Task: estimate the HSE06@PBE result for BaMgTe<sub>2</sub>O<sub>7</sub> (space group Ama2) (-1.5% uniaxial strain along [100]).
Answer: theoretical direct gap E<sub>g</sub>,dir 3.866 eV

Task: estimate the GFN1-xTB (tight binding) result for In<sub>3</sub>P<sub>2</sub>As (space group P3m1).
Answer: C<sub>44</sub> 17.86 GPa, Voigt-Reuss-Hill Poisson ratio ν<sub>VRH</sub> 0.350, calculated Vickers hardness (empirical relation) 3.145 GPa, aggregate compressional wave velocity V<sub>P</sub> 4.276 km s⁻¹, S-wave velocity of the polycrystalline material 2.056 km s⁻¹ and Debye temperature Θ<sub>D</sub> from the average sound velocity 229.3 K

Q: What does PBE+U+D3(BJ)-ATM give for ScCu<sub>2</sub>AlO<sub>4</sub> (space group P-3m1)?
A: The C<sub>13</sub> is 89.28 GPa, the C<sub>33</sub> is 440.7 GPa, the C<sub>44</sub> is 20.12 GPa, the Voigt-Reuss-Hill Poisson ratio ν<sub>VRH</sub> is 0.345, the aggregate compressional wave velocity V<sub>P</sub> is 6.762 km s⁻¹ and the S-wave velocity of the polycrystalline material is 3.288 km s⁻¹.

Q: What does PBEsol give for ordered Sn<sub>0.1</sub>Si<sub>0.4</sub>Ge<sub>0.5</sub> (space group R3m) (-2.25% biaxial strain in the (0001) plane, other dimensions held)?
A: The average DOS within approximately ±0.2 eV of the Fermi level is 0.094 states/eV per atom, the total energy per atom referenced to zero strain is 13.78 meV atom⁻¹ and the average in-plane stress (tensile positive) is -4.401 GPa.

Task: estimate the TASK result for LiInPCl (space group R3m) (at 8 GPa).
Answer: theoretical direct gap E<sub>g</sub>,dir 2.284 eV

Task: estimate the PBEsol result for KZnLaH<sub>6</sub> (space group P3m1).
Answer: E<sub>f</sub> -0.30 eV atom⁻¹

Task: estimate the MACE-MPA-0 (machine-learned potential) result for TaNb<sub>6</sub>N<sub>7</sub> (space group P-6m2) (+2.4% biaxial strain in the (0001) plane).
Answer: atomic volume 11.3 Å³/atom

Task: estimate the LDA result for InGa3N4 (space group Cm) (+1% biaxial strain in the (100) plane, other dimensions held).
Answer: theoretical energy band gap 0.74 eV
Measurements on InGa3N4 (alloy, P63mc) find a band gap of 2.55 eV (film, 105 nm, 295 K, optical transmission).

Q: What does PET-OMat-S (machine-learned potential) give for Nb<sub>2</sub>Ti<sub>2</sub>CN<sub>3</sub> (space group Cmmm) (-0.75% uniaxial strain along [001])?
A: The total energy per atom referenced to zero strain is 0.649 meV atom⁻¹ and the axial stress under uniaxial loading (tensile positive) is -2.734 GPa.

Task: estimate the MACE-MPA-0+D3(BJ) (machine-learned potential) result for CdSnO<sub>3</sub> (space group R32).
Answer: atomic volume 13.1 Å³/atom

Q: What does PET-MAD-S 1.6 (machine-learned potential) give for ZrTi<sub>2</sub>N<sub>3</sub> (space group I4/mmm)?
A: The lowest ω<sub>opt</sub>(Γ) (< 0 if imaginary) is 160.8 cm^-1.

Task: estimate the WC result for ordered NbAs<sub>0.5</sub>P<sub>0.5</sub> (space group Imm2) (+1.6% biaxial strain in the (001) plane, other dimensions held) (remark: doubtful).
Answer: average DOS within approximately ±0.2 eV of the Fermi level 0.177 states/eV per atom and Fermi-surface average of v<sub>F</sub> 3.111 10⁵ m/s

Task: estimate the LDA result for Mn2Co4GaSn (space group R-3m).
Answer: net magnetization 1.15 Bohr magnetons per atom

Q: What does PBEsol give for cubic Laves phase Au<sub>2</sub>Na (-0.75% uniaxial strain along [110])?
A: The average DOS within approximately ±0.2 eV of the Fermi level is 0.227 states/eV per atom, the total energy per atom referenced to zero strain is 0.234 meV atom⁻¹ and the axial stress under uniaxial loading (tensile positive) is -0.768 GPa.

Q: What does PET-OMat-S (machine-learned potential) give for rock-salt HfN (at 4.5 GPa)?
A: The atomic volume is 11.4 Å³/atom.
Measurements on HfN (Fm-3m) at ambient pressure find a volume of 11.53 Å³/atom (diffraction).

Q: What does PBE give for MgB<sub>2</sub>ZrO<sub>6</sub> (space group R-3)?
A: The mass per unit volume is 3.810 g cm⁻³, the average distance from each atom to its closest neighbor is 1.538 Å, the a is 4.791 Å, the c-axis lattice parameter is 15.34 Å and the average distance from the Mg site to its 6 nearest neighbors is 2.148 Å.

Q: What does PBE+D3(BJ) give for AsBiSe<sub>2</sub>Te (space group R3m) (remark: doubtful: the gap is so narrow that the bands may be inverted)?
A: The electron effective mass m* is 0.14 mₑ.

Q: What does SevenNet-l3i5 (machine-learned potential) give for MgY<sub>4</sub>ScFe<sub>2</sub> (space group R-3m)?
A: The C<sub>11</sub> is 32.33 GPa, the C<sub>12</sub> is 26.37 GPa, the C<sub>13</sub> is 26.86 GPa, the C<sub>33</sub> is 36.27 GPa and the C<sub>44</sub> is 7.42 GPa.

Q: What does LDA give for Ti<sub>3</sub>Ga (space group I4/mmm)?
A: The atomic volume is 15.2 Å³/atom.
Experiment gives Ti3Ga (P63/mmc) a volume of 16.54 Å³/atom (diffraction).

Task: estimate the LDA result for monoclinic Cu<sub>6</sub>Sn<sub>5</sub>.
Answer: average DOS within approximately ±0.4 eV of the Fermi level 0.328 states/eV per atom

Task: estimate the PBE result for Y3Sc2In3N8 (space group Pm) (+3% uniaxial strain along [010], other dimensions held) (remark: doubtful).
Answer: total energy per atom referenced to zero strain 8.051 meV atom⁻¹

Q: What does r²SCAN give for ordered GeS<sub>0.5</sub>Se<sub>1.5</sub> (space group C2) (+2.4% biaxial strain in the (001) plane)?
A: The electron effective mass m* is 1.02 mₑ.

Q: What does GLLB-SC give for PbSiO4 (space group I-4)?
A: The electron effective mass m* is 0.89 mₑ.

Q: What does PBEsol give for SnSi<sub>5</sub> (space group I-4m2)?
A: The theoretical energy band gap is 0.18 eV.

Task: estimate the PBE result for Ga<sub>3</sub>ScO<sub>6</sub> (space group R-3) (remark: doubtful: it includes the strain energy of another functional's geometry).
Answer: total energy with respect to the R3 configuration with 50% unlike-atom pairs -4.831 meV atom⁻¹

Q: What does PBEsol give for TiCr<sub>2</sub>Ge<sub>6</sub> (space group C222) (-3% biaxial strain in the (001) plane)?
A: The maximum site-projected spin moment is 1.099 Bohr magnetons.

Task: estimate the GLLB-SC result for Ga<sub>3</sub>PAs<sub>2</sub> (space group P3m1) (at 4 GPa).
Answer: theoretical energy band gap 1.26 eV

Task: estimate the LDA result for Tl<sub>3</sub>Al (space group P-6m2) (at 0.5 GPa).
Answer: Fermi-surface average of v<sub>F</sub> 8.742 10⁵ m/s

Q: What does SevenNet-l3i5 (machine-learned potential) give for CsVBr<sub>3</sub> (space group P6<sub>3</sub>/mmc) (remark: not the ground state)?
A: The lowest ω<sub>opt</sub>(Γ) (< 0 if imaginary) is 20.33 cm^-1.

Q: What does r²SCAN give for MoAl (space group Cmmm)?
A: The bulk modulus B is 191 GPa.

Q: What does EAM (force field) give for Fe<sub>3</sub>CoPt<sub>3</sub>Ni<sub>5</sub> (space group Pmmm) (+2.25% shear strain between [001] and [100])?
A: The total energy per atom referenced to zero strain is 1.850 meV atom⁻¹ and the stress in shear is 2.235 GPa.

Task: estimate the PET-OMAD-S (machine-learned potential) result for Cd<sub>2</sub>ZnSeTe<sub>2</sub> (space group P3m1).
Answer: lowest ω<sub>opt</sub>(Γ) (< 0 if imaginary) 29.77 cm^-1